[PET-OMAD-S (machine-learned potential)] LaPdZn11 [P-1], substitutional In on the Zn site (InZn) (next to 1 Pd and 9 Zn), 1 out of 22: substitution energy = 0.16 eV
[r2SCAN+rVV10] MgSc2GeO6 [R3], substitutional Zr on the Sc site (ZrSc) (site 1 of 2), 1 out of 14: substitution energy = 2.46 eV
[r²SCAN] Ag5Cu3 [C2/m]: DOS within ~0.2 eV of E_F = 0.262 states/eV per atom
[PBEsol] RbLiGeF6 (11-20) surface [P312], slab thickness = 10.4 Å: theoretical VBM–CBM gap = 3.33 eV
[HSE06] zinc-blende carborundum, substitutional Nb on the Si site (NbSi), 1 out of 27 (remark: doubtful): net spin magnetization integrated over the cell = 0.250 Bohr magnetons, largest local spin magnetic moment μ_spin = 0.116 Bohr magnetons
[PBEsol+D3(BJ)] RbAuZnS2 [Cmme], neutral Zn-on-Au antisite, 30-atom cell, from the pure elements (remark: doubtful: it includes the strain energy of another functional's geometry): energy of formation = 0.92 eV
[PBEsol] calcium metastannate (CaSnO3) [R-3], substitutional Ir on the Sn site (IrSn), 1 out of 8 (remark: doubtful): theoretical widest band gap in the vicinity of the Fermi level = 1.499 eV; vs measured: undoped CaSnO3 (R-3): band gap = 4.4 eV (powder, optical absorption)
[PET-OMAD-S (machine-learned potential)] Nb2Rh2InSb [I-42d]: incompressibility = 154 GPa
[r2SCAN+D3(BJ)-ATM] niobium hemicarbide (Nb2C) [P-3m1], substitutional Y on the Nb site (YNb), 1 out of 18: DOS within ~0.4 eV of E_F = 0.485 states/eV per atom
[AM05] SrCaAuSi3 [Fmmm], substitutional Sb on the Si site (SbSi) (site 1 of 2), 1 out of 12: DOS within ~0.4 eV of E_F = 0.255 states/eV per atom
[HSE06] YFe2BSi [I4mm], neutral Fe vacancy (VFe), 25-atom simulation cell, with respect to the elemental phases (remark: doubtful: it includes the strain energy of another functional's geometry): energy of formation = 2.50 eV
[AM05] CsCl-type ruthenium monosilicide: DOS within ~0.4 eV of E_F = 0.150 states/eV per atom